double perovskite Ca₂CoTeO₆, ferromagnetic by DFT (PBEsol) => largest atomic spin magnetic moment 2.524 Bohr magnetons [observed: Ca2CoTeO6 (P21/c): ordered moment 2.37 μB (for Co, at 2.2 K, by neutron diffraction, on a powder)]
Na₂MnSnTe₄ [P4̄] by DFT (PBEsol) => largest atomic spin magnetic moment 4.034 Bohr magnetons, 50th-percentile optical transition energy 2.751 eV, direction-averaged hole mass mh (harmonic mean) 4.397 m_e
Sn₂MnSe₃S₃ [Cm] by r2SCAN meta-GGA => largest atomic spin magnetic moment 3.358 Bohr magnetons
Ca2MnO3Br [P4/nmm] by HSE06+D3(BJ) (remark: not the ground state) => largest atomic spin magnetic moment 3.356 Bohr magnetons
InMnGaCl₆ [P312], AFM, alternating (101̄1) planes by r2SCAN meta-GGA => largest atomic spin magnetic moment 4.492 Bohr magnetons
Mn₂CoAl [F4̄3m], under biaxial strain of +1.5% in the (110) plane by HSE06 hybrid DFT => largest atomic spin magnetic moment 3.751 Bohr magnetons
CoNiZnO₄ [Imma], 10 GPa by HSE06 hybrid DFT => largest atomic spin magnetic moment 0.862 Bohr magnetons
Fe₂Pt₃Pd₂ [C2/m], uud state by DFT-LDA => largest atomic spin magnetic moment 2.898 Bohr magnetons, energy referenced to the calculation started from parallel spins 149.3 meV per Fe atom
double perovskite La₂FeCoO₆ [R3̄], -1.5% uniaxial deformation along [0001] by HSE06 hybrid DFT => largest atomic spin magnetic moment 4.127 Bohr magnetons
RbCrS₂ [C2/c], lattice fixed to that of RbCrSe₂ by HSE06 hybrid DFT (remark: doubtful: it relaxed to a cell whose proportions differ from the given one's by over 8%) => largest atomic spin magnetic moment 2.906 Bohr magnetons
TiMnO₄ [P2₁/c], under biaxial strain of +2% in the (001) plane by BEEF-vdW => largest atomic spin magnetic moment 2.626 Bohr magnetons
MnN₂O₂ [P3̄m1] by r²SCAN+rVV10 => largest atomic spin magnetic moment 2.973 Bohr magnetons
C12H8Br2CuN4 [P-1] by r2SCAN meta-GGA => largest atomic spin magnetic moment 0.567 Bohr magnetons
Cr₂Cu₂SbS₆ [C2/m], uud state by HSE06 hybrid DFT => largest atomic spin magnetic moment 2.720 Bohr magnetons
Ba₄TiRuO₈ [Cmmm], -1% uniaxial deformation along [010] by r2SCAN meta-GGA => largest atomic spin magnetic moment 1.414 Bohr magnetons, total energy per atom referenced to zero strain 0.890 meV per atom, uniaxial normal stress (compression negative) -1.651 GPa
Na₃MoO₄ [I4̄2m] by LAK => largest atomic spin magnetic moment 0.671 Bohr magnetons